Simulation summary

compound  space group  case  method  remark  calculated band gap [eV]  measured
magnesium hafnate (MgHfO₃)  R3c, #161  -  an optimally tuned hybrid with spin-orbit coupling  -  7.92  -
MgSn₂B₂O₈  P1̄, #2  -  DFT-HSE06  -  3.97  -
Ba₃Ti₃O₆(BO₃)₂  P6̄2m, #189  -  DFT-HSE06  -  3.74  -
LiCd₂InTe₄  I4̄2m, #121  -  HSE06+D3  -  2.14  -
ordered BeSiAs₀.₅P₁.₅  C2, #5  -  DD-r2SCANH with spin-orbit coupling  -  1.78  -
dipotassium disulfide (K₂S₂)  P6̄2m, #189  -  DFT-HSE06  -  2.57  -
Pb₁₅Tm₈MgSb₈O₄₈  P1, #1  -  r2SCANh  4f levels left out  4.07  -
Ge7F16  Cc  -  DFT-HSE06  -  5.79  -
AgAlSnS₄  I4̄, #82  -  DFT-HSE06  -  2.75  -
Cd2Ti3O8  C2/m  -  DD-r2SCANH with spin-orbit coupling  -  4.70  -
ordered Hf₀.₁₂₅Ti₀.₈₇₅C₂O₆  P1̄, #2  -  r2SCANh  -  3.28  -
CdIn₂GeN₄  Pmn2₁, #31  -  DFT-HSE06  -  1.44  -
Ag₇CuGa₈Se₈S₈  P1, #1  -  r2SCANh  -  1.75  -
ZrBe₁₆Ge₇Si₈P₃₂  I4̄, #82  -  r2SCANh  -  1.83  -
Cu2CdSnSe2S2  C2  -  DFT-HSE06  -  0.88  -
Sr₂Sc₂O₅  C2/m, #12  -  DFT-HSE06  -  5.16  -
V₃Ga₂N  P4₁32, #213  -  DFT-r2SCAN  -  0.00  -
CsCd₃Sn₂  C2/m, #12  -  DFT-r2SCAN  -  0.00  -
CuZn₂GaTe₄  I4̄2m, #121  -  HSEsol  -  1.74  -
CdIn2F4  I4/mmm  -  DD-RSH-CAM with spin-orbit coupling  -  4.05  -
NaBa₄Sb₃O₁₂  Im3̄m, #229  -  r2SCAN+rVV10  -  2.61  -
LiGaPo₂  I4̄2d, #122  -  DFT-r2SCAN  -  1.10  -
AgCu7In8S16  I-4  -  r2SCANh  -  1.09  -
thallium diphosphate (Tl₄P₂O₇)  P3̄m1, #164  -  DFT-HSE06  -  3.64  -
Zr7MoN8  Fm-3m  -  r2SCAN+rVV10  -  0.00  -
Bi₄As₂Se₃  P3̄m1, #164  -  HSE06+D3  -  0.38  -
tetragonal double perovskite barium yttrium tantalate  -  -  DD-r2SCANH with spin-orbit coupling  -  6.00  Ba2YTaO6 (Fm-3m): band gap = 4.6 eV (powder, diffuse reflectance)
pyroxene SrMnGe₂O₆  -  -  DFT-HSE06  -  2.99  band gap = 3.39 eV (powder, diffuse reflectance)
Rb₂Sn₂O₃  R3̄m, #166  -  DFT-HSE06  -  1.65  -
NaAg₇Ta₄Nb₄O₂₄  I4mm, #107  -  DFT-HSE06  -  2.82  -
Zn2SiO4  Pbca  start: r²SCAN  GW (G0W0@r2SCAN)  -  5.65  Zn2SiO4 (willemite, R-3): band gap = 5.4 eV
Si24PoSe47  P1  -  DFT-HSE06  -  2.17  -